Calculated properties

crystal, space group, case, method, atomic volume [Å³ per atom], expt.
Sn6S, "P-31c, no. 163", "biaxial ε∥ = -0.5%, (0001) plane", rev-vdW-DF2, 26.2, -
WTaN2, "P3m1, no. 156", +1% [0001] uniaxial strain, r2SCAN, 12.5, -
Sc5YN6, "Pmmm, no. 47", "biaxial ε∥ = +1.6%, (001) plane", PET-MAD-S 1.6 (machine-learned potential), 12.2, -
AlZnCuFe, "P4mm, no. 99", at a pressure of 8 GPa, PBE, 12.2, -
W2S3Se, "P3m1, no. 156", -, GFN1-xTB (tight binding), 17.4, -
Cu, -, -, MEAM (force field), 11.8, volume = 11.81 Å³/atom (diffraction)
Ga4N, Pm-3m, -, PBEsol, 15.7, -
Pd2Pt2GeSi3, "Pm, no. 6", "biaxial ε∥ = -1.5%, (001) plane", PET-OMAD-S (machine-learned potential), 14.8, -
rutile NbO2, -, -, PBE, 11.9, NbO2 (I41/a): volume = 11.68 Å³/atom (diffraction)
Rb2O, "R-3m, no. 166", -, PET-OMat-S (machine-learned potential), 34.1, Rb2O (Fm-3m): volume = 25.52 Å³/atom (diffraction)
α-LiFeO2-type InLiO2, -, "biaxial ε∥ = +3%, (001) plane", WC, 11.2, -
CuPt-ordered InGaP2, R3m, -, PET-MAD-S 1.6 (machine-learned potential), 23.0, -
Sc3BN4, "P3m1, no. 156", -, LDA, 12.0, -
Mn6Ca4O13, "Fmm2, no. 42", -, PBE+U, 14.7, -
In2ZnSiO6, "R-3, no. 148", -, PET-MAD-S 1.6 (machine-learned potential), 10.4, -
L12 Pb3La, "Pm-3m, no. 221", -, PBEsol, 29.0, volume = 30.16 Å³/atom (diffraction)
Hf3TiN4, P21/m, +1.2% biaxial strain in the (100) plane, PBEsol, 11.1, -
L12 Pd3Ti, "Pm-3m, no. 221", -, PBE, 15.1, volume = 13.94 Å³/atom (diffraction)
NiCoFe2, "P4/mmm, no. 123", at a pressure of 2.5 GPa, PBEsol, 10.9, -
AlB3N4, "Imm2, no. 44", at a pressure of 1.5 GPa, r2SCAN+D3(BJ), 9.7, -
1T-SnSe2, -, +0.75% [11-20] uniaxial strain, PBE+D3(BJ), 25.7, unstrained SnSe2 (P-3m1): volume = 25.64 Å³/atom (diffraction)
WRuCN, "P-6m2, no. 187", at a pressure of 6 GPa, PET-OMat-S (machine-learned potential), 10.1, -
PbHfSr2O6, "Fm-3m, no. 225", at a pressure of 3 GPa, MACE-MPA-0 (machine-learned potential), 14.6, -
nitratine (NaNO3), R-3c, at 6 GPa, LDA, 10.0, "NaNO3 (R-3c) at ambient pressure: volume = 12.48 Å³/atom (293 K, diffraction)"
VHfSiGe, "Pmm2, no. 25", at a pressure of 10 GPa, PET-MAD-S 1.6 (machine-learned potential), 14.9, -
wurtzite InN, P63mc, -, MS2, 15.5, volume = 15.39 Å³/atom (diffraction)
AlScY2O6, "P4/mmm, no. 123", -, PET-OMAD-S (machine-learned potential), 11.2, -
In2CdSe2Te2, "C2, no. 5", -1.5% [100] uniaxial strain, LDA, 30.2, -
In6P3As2Sb, "P-4m2, no. 115", at a pressure of 8 GPa, GFN1-xTB (tight binding), 25.4, -
SiC, "P-6m2, no. 187", -, r2SCAN+D3(BJ), 8.9, SiC (R3m): volume = 10.34 Å³/atom (diffraction)
CuCoSi2, "Pmc2_1, no. 26", "biaxial ε∥ = +0.75%, (001) plane", PBEsol, 12.3, -
TiSi3C3Sn, "P3m1, no. 156", -, rev-vdW-DF2, 13.4, -